1. Ti2WO6 (titanium tungsten oxide) [C2/m]: r²SCAN+U (remark: One compound that might be among its lowest competing phases, W8O21 (from the Materials Project, space group Pbam, with 116 atoms in its primitive cell), went uncalculated, so the energy above the hull may be too low) energy above the convex hull 56 meV atom⁻¹